Crystal; Space group; Case; Functional; Result; experimental value
Cd3Zn3S5Te; P3m1; Al substituting for Zn (site 1 of 3), 1 in 9; DFT (PBEsol); "a-axis lattice constant 4.026 Å; lattice parameter c 20.06 Å; average distance from the impurity site to the 4 nearest atoms 2.333 Å; lattice volume change on a per-atom basis 1.387 %"; -
zinc-blende SnC; F-43m; -; DFT (PBE); "a-axis lattice constant 5.079 Å; mass density 6.628 g/cm^3; average nearest-neighbor distance 2.199 Å; average distance d_avg from Sn to the 4 nearest atoms 2.199 Å"; -
orthorhombic Ga2S2Se; Imm2; -; DFT (PBE); "a-axis lattice constant 3.751 Å; lattice constant b 11.63 Å; lattice parameter c 5.498 Å; mass density 3.912 g/cm^3; average nearest-neighbor distance 2.365 Å; minimum distance between any two atoms 2.363 Å"; -
orthorhombic PtSi; -; palladium replacing platinum (Pd_Pt), under -2% of biaxial strain in the (001) plane, 25% Pd; DFT (PBEsol); "a-axis lattice constant 5.473 Å; lattice constant b 3.535 Å; lattice parameter c 6.031 Å; average distance from the impurity site to the 10 nearest atoms 2.644 Å; lattice volume change on a per-atom basis -0.053 %"; -
monoclinic AlIn2ScN4; C2/m; -; DFT (PBEsol); "a-axis lattice constant 10.47 Å; lattice constant b 3.168 Å; lattice parameter c 5.491 Å"; -
monoclinic Ga2In2N2AsP; Pm; oxygen replacing nitrogen (O_N) (site 2 of 4), 1 in 6; DFT (PBE); "a-axis lattice constant 6.158 Å; lattice constant b 11.41 Å; lattice parameter c 6.573 Å; mean nearest-neighbor distance dNN of the dopant site 1.989 Å; lattice volume change on a per-atom basis 1.323 %"; -
cubic AlRu2Nb; Fm-3m; -; DFT (PBEsol); "a-axis lattice constant 6.123 Å; mass density 9.316 g/cm^3; average nearest-neighbor distance 2.652 Å; minimum distance between any two atoms 2.652 Å"; a = 6.135 Å (diffraction)
hexagonal BiBaLi; P-62m; -; DFT (PBE); "a-axis lattice constant 8.380 Å; lattice parameter c 5.074 Å; mass density 5.703 g/cm^3; average nearest-neighbor distance 3.338 Å; minimum distance between any two atoms 3.219 Å"; -
Ba2SrTi3O9; P4mm; -; DFT (PBE); "a-axis lattice constant 3.970 Å; lattice parameter c 12.41 Å"; -
orthorhombic Ni3Pt2Co3; Pmmm; manganese replacing cobalt (Mn_Co) (next to 2 Co, 6 Ni and 4 Pt), 1 in 12; DFT (PBEsol); "a-axis lattice constant 3.597 Å; lattice constant b 3.643 Å; lattice parameter c 7.195 Å; average distance from the impurity site to the 12 nearest atoms 2.579 Å; lattice volume change on a per-atom basis 0.563 %"; -
ilmenite-type SnMnO3; R-3; -; DFT (PBE); "a-axis lattice constant 5.419 Å; lattice parameter c 14.65 Å"; a = 5.359, c = 14.505 Å (diffraction)
nevskite (BiSe); -; -; PBE+D3(BJ); "a-axis lattice constant 4.219 Å; lattice parameter c 22.69 Å"; a = 5.99 Å (298 K)
InSbSTe2; R3m; Se substituting for Te (next to 3 Sb), 1 in 14; r²SCAN+D3(BJ); "a-axis lattice constant 4.133 Å; lattice parameter c 29.19 Å; average distance from the impurity site to the 3 nearest atoms 2.789 Å; lattice volume change on a per-atom basis -0.279 %"; -
monoclinic Al2GaIn2Sb5; Cm; mercury replacing indium (Hg_In) (site 1 of 2), 25% Hg; DFT (r2SCAN); "a-axis lattice constant 14.83 Å; lattice constant b 4.396 Å; lattice parameter c 10.99 Å; average distance from the impurity site to the 4 nearest atoms 2.798 Å; lattice volume change on a per-atom basis -0.578 %"; -
AlGaO3; -; film, in (100) orientation,, about 12 Å thick (on the ordered crystal's own axes); DFT (PBE); "a-axis lattice constant 2.992 Å; lattice constant b 5.785 Å; average nearest-neighbor distance 1.862 Å; z_max − z_min of the atomic positions 9.952 Å"; -
tetragonal SnCoNb; I-4m2; nickel replacing cobalt (Ni_Co), under -1.5% of biaxial strain in the (001) plane, 1 in 8; DFT (PBEsol); "a-axis lattice constant 4.103 Å; lattice parameter c 5.960 Å; average distance from the impurity site to the 8 nearest atoms 2.552 Å; lattice volume change on a per-atom basis 0.178 %"; -